r2SCAN+D3(BJ) predicts that trigonal NbTiMoS6 (space group P3m1) (+2% biaxial strain in the (0001) plane) has a cell volume per atom of 19.3 Å^3/atom.

PBEsol predicts that tetragonal PbTaNO2 (space group P4mm) (on the lattice of CaTaNO2) has a directional harmonic mean hole mass ⟨1/m_h*⟩⁻¹ of 0.293 m_e.

PBEsol gives tetragonal Nb8Ti (space group I4/mmm) (-2.4% biaxial strain in the (100) plane) a cell volume per atom of 17.0 Å^3/atom.

HSE06 predicts that Co3Ru2Cu2 (space group C2/m) (on the lattice of Co3Ni2Cu2) has a density of states within about 0.2 eV of the Fermi energy of 0.363 states/eV per atom, a spin polarisation of the electronic states near the Fermi level of 19.92 % and a maximum local spin moment of 2.054 Bohr magnetons.

r2SCAN gives triclinic Ga2TeSe2 (space group P1) a directional harmonic mean hole mass ⟨1/m_h*⟩⁻¹ of 0.366 m_e.

HSE06 gives tetragonal Be4MgTe5 (space group I-4m2) a theoretical minimum direct band gap of 2.793 eV, a directional harmonic mean hole mass ⟨1/m_h*⟩⁻¹ of 0.377 m_e and an optical transition energy (median) of 5.969 eV.

PET-OMat-S (machine-learned potential) predicts that tetragonal TaTiCoIn (space group P4mm) has a Voigt–Reuss–Hill shear modulus of 57.98 GPa, a VRH-averaged elastic modulus E of 151.8 GPa, a stiffness matrix element C11 of 223.3 GPa, a stiffness matrix element C12 of 96.09 GPa, a stiffness matrix element C13 of 83.02 GPa and a stiffness matrix element C33 of 221.5 GPa.

PBEsol predicts that orthorhombic HfTaNbWSi2 (space group Ama2) has a density of states within about 0.4 eV of the Fermi energy of 0.635 states/eV per atom and a ΔE vs. Cm order of 0.225 meV per atom.

HSE06 gives orthorhombic Mg2Cd2S3Se (space group Pmm2) a theoretical VBM–CBM gap of 2.92 eV.

Stillinger-Weber (force field) predicts that orthorhombic Cd4SeTeS2 (space group Amm2) (-0.8% biaxial strain in the (100) plane) has an E(ε) − E(0) of 1.227 meV per atom and an average in-plane stress (σ_xx + σ_yy)/2 (tensile > 0) of -0.886 GPa.

r2SCAN+D3(BJ) gives triclinic C4H4Cl2 (space group P-1) (at 3 GPa) a theoretical minimum direct band gap of 2.357 eV.

SG4 gives rhombohedral YInSe3 (space group R3m) an electron effective mass m* of 0.16 m_e.

rVV10 gives COS (space group R3m) (at 2 GPa) a cell volume per atom of 17.3 Å^3/atom.

r2SCAN+SOC predicts that orthorhombic ordered Cd0.5Hg0.5Se (space group Imma) (remark: doubtful: it includes the strain energy of another functional's geometry) has a formation enthalpy of -0.39 eV atom⁻¹.

PBEsol predicts that tetragonal CaTiNb2O8 (space group I-4m2) (on the lattice of CaZrNb2O8) has a photon energy at which the absorption coefficient reaches 10 μm⁻¹ of 2.598 eV, an optical reflectivity at a wavelength of 589 nm of 21.79 %, a n(589 nm) of 2.751, an imaginary refractive index (589 nm) of 0.026, a n(193 nm) of 2.170 and an imaginary refractive index (193 nm) of 1.456.

LDA predicts that tetragonal rutile VO2 (+0.75% uniaxial strain along [110]) has a density of states within about 0.2 eV of the Fermi energy of 0.578 states/eV per atom, a spin polarisation of the electronic states near the Fermi level of 71.12 % and a maximum local spin moment of 0.947 Bohr magnetons.

r2SCAN predicts that orthorhombic Zr3NbSi2 (space group Cmcm) has a D_calc of 6.335 g/cc, an average nearest-neighbor distance of 2.692 Å, a cell parameter a of 5.270 Å, a lattice parameter b of 9.287 Å, a unit-cell edge length c of 9.057 Å and a ⟨d_NN⟩ (Zr site, 15-fold coordination) of 3.165 Å.

PET-MAD-S 1.6 (machine-learned potential) predicts that monoclinic Ag4PbGeSe2Te4 (space group Cm) has a lowest Γ-point phonon frequency excluding acoustic modes (imaginary reported as negative) of 22.30 cm⁻¹.

MACE-MPA-0 (machine-learned potential) gives tetragonal HgCoC4N4Se4 (space group I-4) a cell volume per atom of 23.8 Å^3/atom. As measured, it has a volume of 21.00 Å³/atom (213 K, diffraction).

PBEsol predicts that orthorhombic TaIr3 (space group Pmmn) has a formation enthalpy of -0.58 eV atom⁻¹.

PET-MAD-S 1.6 (machine-learned potential) predicts that InGaAlP3 (space group P3m1) has a stiffness matrix element C44 of 34.85 GPa, a ν_VRH of 0.270, a Vickers hardness H_V from an empirical formula of 6.039 GPa, a v_L (polycrystal) of 5.775 km/s, a transverse wave speed c_T in a polycrystalline solid of 3.241 km/s and a Debye temperature (elastic) of 382.5 K.

HSE06 predicts that trigonal Hf2SnS3Se3 (space group P3m1) has a theoretical VBM–CBM gap of 0.94 eV.

PBEsol gives hexagonal ScAuGa (space group P-6m2) a formation enthalpy of -0.78 eV atom⁻¹.

r2SCAN gives Pd8Sn3 (space group C2/m) (+4.5% uniaxial strain along [100]) a distance from palladium to the furthest atom in its first coordination sphere of 2.944 Å and a mean strain normal to the load axis of -1.887 %.